Hg₂N₂Zr₃ (R3̄m) by r2SCAN => density 10.20 g/cm^3, ΔE vs. competing phases 47 meV per atom, cohesive energy (E_coh) 5.10 eV atom⁻¹, Fermi-level density of states 0.45 per eV per atom
BiO₆₄Zr₃₁ (Cm) by HSE06 => calculated band-gap energy 2.21 eV
CaMg2Ni9 (R-3m) by r2SCAN => formation enthalpy -0.13 eV atom⁻¹
CoMn₃Si₄ (R3) by r2SCAN => mean energy for a set of vacant lattice sites 1.10 eV
Co₈CrMn₇S₁₆ (P4̄) by r2SCAN => atomic volume 19.3 Å³/atom
B₄Nb₃Re₂Ti(010) (Cmcm) by r2SCAN => surface energy 3.60 J m⁻²
MgBeTe2 (P41212) by r²SCAN+rVV10 => density 4.20 g/cm^3, ΔE vs. competing phases 88 meV per atom, cohesive energy (E_coh) 3.33 eV atom⁻¹
Ba₂HfO₆Zr (Fm3̄m) by HSE06 => calculated E_g^dir 4.93 eV, calculated fundamental gap including spin–orbit effects 4.88 eV, density 7.26 g/cm^3, ΔE vs. competing phases 0 meV per atom
Fe₃GaTe₂ (P6₃/mmc) by r2SCAN (remark: the magnetic order is undecided) => site magnetic moment (max.) 2.84 Bohr magnetons, spontaneous magnetization 0.69 T, spin polarization ratio at the Fermi energy (absolute value) 13 %, lowest energy among non-FM spin configurations, referenced to FM 1 meV per magnetic atom [measured: ordered moment = 1.68 μB (hexagonal layered van der Waals, for Fe, 3 K, vibrating sample magnetometry), saturation moment per atom = 0.8039 μB (hexagonal layered, 2 K, SQUID magnetometry)]
BiSbSe₃ (Pnma) by HSE06+D3 => atomic volume 26.0 Å³/atom
vaterite-type YBO3 (C2/c) by r2SCAN => magnetic moment per atom 0.00 μ_B/atom
BaRa₂Te₃ (P3̄m1) by HSE06 => calculated band-gap energy 2.49 eV
Mo₃O₈Zn₂ (R3̄m) by r2SCAN => modulus of elasticity in shear 58 GPa, Young's modulus (Y) 158 GPa
Au₂Bi₃NiTl₃ (P6̄2m) by PBEsol => density 13.05 g/cm^3, ΔE vs. competing phases 32 meV per atom, Fermi-level density of states 0.29 per eV per atom
Cs₂MgS₄Si (C2/c) by HSE06 => calculated E_g^dir 3.65 eV, density 3.12 g/cm^3, ΔE vs. competing phases 64 meV per atom
HfI₆Li₂ (R3̄) by HSE06+D3 => calculated band-gap energy 2.87 eV
Cs2Sr3Ti4O11F2 (I4/mmm) by r²SCAN+rVV10 => atomic volume 13.5 Å³/atom
chalcopyrite CuGaTe2 (I-42d), (101) surface by r²SCAN+rVV10 => surface energy 0.57 J m⁻²
Fe₂PdRh₃(103) (P4/mmm) by r2SCAN => surface energy 2.05 J m⁻²
B₅Bi₃O₁₂ (Pnma) by HSE06+D3 => atomic volume 11.5 Å³/atom [measured: volume = 11.72 Å³/atom (diffraction)]
SSeZr₄ (P4mm) by r2SCAN => formation enthalpy -1.07 eV atom⁻¹
AgNaO₄Sc₂ (P2/m) by r²SCAN+rVV10, without spin-orbit coupling, averaged at 300 K, over all directions => average hole effective mass 1.02 m_0
AlCaPd₄ (Cmmm) by r2SCAN => density 7.76 g/cm^3, ΔE vs. competing phases 38 meV per atom, cohesive energy (E_coh) 4.41 eV atom⁻¹, Fermi-level density of states 0.37 per eV per atom
orthorhombic LaTiO3 (Pnma) by r2SCAN => atomic volume 12.4 Å³/atom [measured: volume = 12.52 Å³/atom (diffraction)]